Simulation summary

HfTiPt9In (I4/mmm, No. 139)
functional: GGA-PBEsol
volume: 15.5 Å³/atom

SnCd2HgS4 (I-42m, No. 121)
functional: DFT-LDA
volume: 25.8 Å³/atom

elemental gallium (Pa-3, No. 205)
functional: r2SCAN meta-GGA
volume: 18.9 Å³/atom
experimental value: Ga (Cmcm): volume = 18.63 Å³/atom (220 K, diffraction)

MoReS4 (Pmmn, No. 59)
functional: HSE06+D3(BJ)
volume: 16.5 Å³/atom

Au6Sn5 (C2/c, No. 15), (001) biaxial strain, ε = -0.75%
functional: GGA-PBEsol
volume: 22.0 Å³/atom

manganese diboride (P6/mmm, No. 191)
functional: MS0
volume: 7.7 Å³/atom
experimental value: volume = 7.92 Å³/atom (diffraction)

Hg2ZnSeTe2 (P3m1)
functional: Stillinger-Weber (force field)
volume: 29.6 Å³/atom

LaCoAuGa2 (P4/nmm, No. 129)
functional: optPBE-vdW
volume: 19.6 Å³/atom